Computed values

Compound, Symmetry, System, Method, Result, experimental value
Br4 K2 Pt1, #123, -, GGA-PBEsol, "stiffness matrix element C33 19.81 GPa; stiffness matrix element C44 5.96 GPa; ν (Hill average) 0.263; speed of sound (longitudinal, polycrystalline) 2.252 km s⁻¹; transverse elastic wave velocity in the polycrystal 1.276 km s⁻¹; θD from elastic constants 131.5 K", -
O8 Rb3 Ta1, #121, -, HSE06@PBE, calculated direct band gap 5.739 eV, -
Rb1 S2 Y1, #166, -, GGA-PBEsol, mean atomic volume 26.4 Å³/atom, "volume = 26.95 Å³/atom (302 K, diffraction)"
diamond (C), -, under biaxial strain of +0.8% in the (001) plane, GGA-PBEsol, directionally averaged hole effective mass (harmonic mean) 0.336 m_0; E_strain 1.671 meV/atom; direction-averaged in-plane stress σip (positive for tension) 9.175 GPa, "C (diamond, Fd-3m): hole mass = 1.1 m_e (single crystal, effective mass from Hall data, natural p-type, Hall measurements)"